Computed values

YScAu2Ge2 (P3m1, No. 156), Ni dopant on an Au site (Ni_Au) (7-fold site), 1 out of 8 | r2SCAN | unit cell dimension a 4.333 Å | c-axis lattice parameter 7.165 Å | average of the 7 shortest interatomic distances from the doping site 2.575 Å | relative change in mean atomic volume -1.776 %
Cs6AlSb3 (P21/m) | HSE06 | unit cell dimension a 11.06 Å | lattice constant b 6.570 Å | c-axis lattice parameter 12.83 Å; vs expt.: a = 10.845, b = 6.507, c = 12.707 Å (diffraction structure determination, on the paper's own axes)
2×2×2 charge-density-wave TiSe2 | rev-vdW-DF2 | unit cell dimension a 7.040 Å | c-axis lattice parameter 11.96 Å | density 5.325 g cm⁻³ | mean nearest-neighbour (NN) spacing 2.541 Å | average interlayer distance d 5.982 Å; vs expt.: a = 7.059, c = 11.993 Å (single crystal, 30 K, synchrotron single-crystal X-ray diffraction); TiSe2 (hexagonal, P-3m1): density 5.26 g/cm³
MgPb2S3 (P-3m1), Sb substituting for S (next to 3 Mg and 3 Pb), 1 in 12 | r2SCAN | unit cell dimension a 4.064 Å | c-axis lattice parameter 10.14 Å | average of the 6 shortest interatomic distances from the doping site 2.956 Å | relative change in mean atomic volume 2.538 %
SnTeS4 (Pmn2_1, No. 31) | r²SCAN+D3(BJ) | unit cell dimension a 3.725 Å | lattice constant b 6.478 Å | c-axis lattice parameter 11.88 Å
GaAl4As4Sb (C2, No. 5) | r2SCAN | unit cell dimension a 5.775 Å | lattice constant b 28.82 Å | c-axis lattice parameter 4.084 Å | density 4.138 g cm⁻³ | mean nearest-neighbour (NN) spacing 2.485 Å | average distance from Ga to its 4 nearest neighbors 2.539 Å
MgB4 (Pnma, No. 62), Pd dopant on a Mg site (Pd_Mg), 1 out of 8 | r2SCAN | unit cell dimension a 5.440 Å | lattice constant b 4.381 Å | c-axis lattice parameter 7.472 Å | average of the 5 shortest interatomic distances from the doping site 2.383 Å | relative change in mean atomic volume 0.260 %
Pd3Tl2Se2 (R-3m, No. 166), P dopant on a Se site (P_Se), 1 out of 8 | r2SCAN | unit cell dimension a 5.827 Å | c-axis lattice parameter 15.03 Å | average of the 3 shortest interatomic distances from the doping site 2.286 Å | relative change in mean atomic volume -1.021 %
CoAg (P-3m1, No. 164), Ni dopant on a Co site (Ni_Co) (3-fold site), x_Ni = 6.25% | PBEsol | unit cell dimension a 2.673 Å | c-axis lattice parameter 17.72 Å | average of the 3 shortest interatomic distances from the doping site 2.403 Å | relative change in mean atomic volume -0.268 %
ScCo3B2 (P6/mmm), Mg substituting for Sc, 1 in 6 | r2SCAN | unit cell dimension a 4.897 Å | c-axis lattice parameter 2.896 Å | average of the 20 shortest interatomic distances from the doping site 2.847 Å | relative change in mean atomic volume -0.180 %
Li6CuB4O10 (P1, No. 1) | r2SCAN | unit cell dimension a 4.797 Å | lattice constant b 6.387 Å | c-axis lattice parameter 7.146 Å
Pt3Al (P4/mbm), Sn substituting for Pt (site 3 of 3), 1 in 24 | r2SCAN | unit cell dimension a 5.477 Å | c-axis lattice parameter 7.960 Å | relative change in mean atomic volume 1.183 %